First-principles data

Task: estimate the GGA-PBE result for rhombohedral CrBr₃.
Answer: maximum local spin moment 2.761 μB
When it is measured, the ordered moment is 2.83 μB (rhombohedral BiI3 type, for Cr, polarized neutron diffraction).

Task: estimate the GGA-PBEsol result for a two-dimensional crystal of Ge₂CrWTe₆.
Answer: maximum local spin moment 2.911 μB

Q: What does GGA-PBEsol give for the (001) face of rutile-type VF₂ (6.5 Å slab)?
A: The maximum local spin moment is 2.203 μB.

Q: What does GGA-PBE give for a Sr-for-K substitution (Sr(K)) in KO₃Cl phase II (sublattice concentration 1/7)?
A: The maximum local spin moment is 0.194 μB.